Q: What does r2SCAN+rVV10 give for Bi1 In1 S2 in P2$_{1}$/m?
A: The atomic volume is 25.8 A^3/atom.

Q: What does rev-vdW-DF2 give for AlGeSe3 in R-3?
A: The atomic volume is 23.4 A^3/atom.

Q: What does DFT (r2SCAN) give for ThMn2Ge2 in I4/mmm?
A: The atomic volume is 18.9 A^3/atom.

Task: estimate the r2SCAN+U result for Ba2 Mo1 Np1 O6 in I4/m.
Answer: atomic volume 15.2 A^3/atom

Q: What does r2SCAN+U give for As1 Cr1 O5 Zn1 in C2/c?
A: The atomic volume is 12.0 A^3/atom.

Q: What does hybrid DFT (HSE06) give for NiCrO4 in P2/c?
A: The atomic volume is 9.6 A^3/atom.
As measured, NiCrO4 (Cmcm) has a volume of 11.57 Å³/atom (diffraction).

Task: estimate the r2SCAN+rVV10 result for In2 Te8 Zn5 in P2.
Answer: atomic volume 30.7 A^3/atom

Task: estimate the r2SCAN+rVV10 result for In1 Li1 Se4 Zn2 in I-42m.
Answer: atomic volume 23.9 A^3/atom